DFT results

O3ScY (P6_3/mmc, No. 194), at a pressure of 6 GPa / DFT (PBEsol) / computed min. direct gap 3.311 eV
Fe3Ni3O8 (Imm2, No. 44), -1.6% uniaxial deformation along [001] / MACE-MPA-0 (machine-learned potential) / strain energy 1.129 meV per atom / applied uniaxial stress (σ > 0 for tension) -2.025 GPa
MoSe4W (Pmmn, No. 59), ε_biax = +0.5% in the (010) plane / PBE+D3(BJ) (remark: doubtful: the k-points may have missed a band edge, or a crossing of bands) / CBM effective mass 0.76 mₑ
magnesium germanium phosphide (MgGeP2) (Pna2_1, No. 33) / PET-OMat-S (machine-learned potential) / volume per atom 22.6 Å³ per atom
Hf2N3Ta (Cm, No. 8) / optB88-vdW / N(E) within ~0.2 eV of EF 0.496 states/eV per atom
GeO8Si2Sn (P2/m, No. 10), uniaxially strained by +3% along [010], zero transverse strain / DFT (PBE) / computed bandgap 1.70 eV
WMoTe4 (P-6m2), at 2 GPa / HSE06@PBE / computed min. direct gap 1.497 eV
tantalum pentoxide (Ta2O5) (Cmmm, No. 65), ε_biax = +0.8% in the (001) plane / PET-OMAD-S (machine-learned potential) / strain energy 3.033 meV per atom / average in-plane stress (σxx + σyy)/2 (tensile > 0) 4.330 GPa
magnesium metastannate (MgSnO3) (Pm-3m, No. 221), at a pressure of 10 GPa / HSE06@PBE / computed min. direct gap 4.091 eV
BaPbSeTe (R3m, No. 160), +0.5% uniaxial deformation along [0001] / DFT (PBE) / strain energy 0.087 meV per atom / applied uniaxial stress (σ > 0 for tension) 0.170 GPa
GeSi (P3m1, No. 156), ε_biax = +3% in the (0001) plane / MACE-MPA-0 (machine-learned potential) (remark: without LO-TO splitting) / highest phonon wavenumber at q = 0 (without LO–TO splitting) 394 cm⁻¹; vs measured: Si0.5Ge0.5 (diamond-type random alloy, Fd-3m): highest zone-centre phonon 490 cm⁻¹ (film, 300 K, Raman scattering)
SrCaO2 (P-6m2) / r2SCAN+D3(BJ) / computed min. direct gap 3.914 eV
GeSSe (P3m1) / PBE+D3(BJ) / min. optical phonon freq. at Γ (imag. as negative) 140.2 cm⁻¹
AlAs2Ga2P (I-4m2, No. 119) / optB88-vdW / bulk modulus B 66 GPa
α-sodium disulfide / DFT (PBE) / CBM effective mass 0.38 mₑ
Al2LiRh (Fm-3m, No. 225) / WC / N(E) within ~0.2 eV of EF 0.369 states/eV per atom / avg. Fermi velocity vF 8.211 10⁵ m/s
GaKMg2 (F-43m, No. 216) / PET-MAD-S 1.6 (machine-learned potential) / min. optical phonon freq. at Γ (imag. as negative) 79.05 cm⁻¹
BeHg2S2Se (I-4m2, No. 119) / PET-OMAD-S (machine-learned potential) / E_form -0.40 eV/atom
AlI2Ti5 (I4/mmm, No. 139), -2% uniaxial deformation along [001] / DFT-LDA (remark: doubtful: the average over energy may be far from the value at the Fermi level itself, and can even change the other way) / N(E) within ~0.2 eV of EF 1.034 states/eV per atom
LuAuSn (P63mc), at 6 GPa / DFT (PBEsol) / relative volume change -5.685 %
HgZnS2 (Cm), -0.8% biaxial strain in the (001) plane / DFT (r2SCAN) / hole conductivity effective mass (directional harmonic mean) 0.273 mₑ / strain energy 0.792 meV per atom / average in-plane stress (σxx + σyy)/2 (tensile > 0) -0.666 GPa
Li2Sn5 (P4/mbm, No. 127) / DFT (PBE) (remark: doubtful: it includes the strain energy of another functional's geometry) / E_form -0.19 eV/atom
CGe2O2 (I-4m2, No. 119) / HSE06@PBE / computed bandgap 2.69 eV
silica (SiO2) (P6_322, No. 182), ε_biax = -1.5% in the (11-20) plane / PBE+D3 (remark: doubtful: the cell may not be fully relaxed) / hole conductivity effective mass (directional harmonic mean) 1.701 mₑ